Computed values

hafnium mononitride (Fm-3m) was studied in r2SCAN, where its a-axis lattice constant equals 4.526 Å. Measurements on it find a = 4.52 Å (experimental value quoted from Structure Reports).